How well do first-principles methods describe InSb2S4Cl (C2/m)?

Volume. Calculations give 24.23 Å³/atom with rev-vdW-DF2, 25.59 Å³/atom with PBE0, 28.72 Å³/atom with B3LYP, 23.18 Å³/atom with revPBE+D3, 25.24 Å³/atom with r²SCAN, 23.74 Å³/atom with PBE+D3(BJ), 24.81 Å³/atom with optB88-vdW, 24.33 Å³/atom with r²SCAN+rVV10, 26.34 Å³/atom with LAK, 25.42 Å³/atom with HSE06, 26 Å³/atom with PBE, 24.25 Å³/atom with optB86b-vdW, 22.83 Å³/atom with LDA and 23.77 Å³/atom with PBEsol. Measurements give 24.32 Å³/atom (293 K, diffraction).

Band gap. Calculations give 2.18 eV with HSEsol, 1.56 eV with PBE, 2.20 eV with HSE06, 2.92 eV with PBE0, 2.51 eV with HISS, on the r²SCAN+rVV10 structure, 1.70 eV with SCAN, 1.38 eV with LDA, 2.63 eV with GLLB-SC, on the r²SCAN+rVV10 structure, 1.79 eV with r²SCAN, corrected for spin-orbit coupling, 1.41 eV with PBEsol, 2.31 eV with r²SCANh, 2.34 eV with PBEsol-1/2, on the r²SCAN+rVV10 structure, 1.65 eV with BEEF-vdW and 1.83 eV with r²SCAN. Experiment gives 1.8 eV (UV-vis diffuse reflectance).